Computed values

Calculations on θ-Al2Cu (space group I4/mcm) with DFT-r2SCAN yield an average volume per atom of 14.4 Å³/atom. Experiment gives Al2Cu (I4/mcm) a volume of 14.96 Å³/atom (diffraction).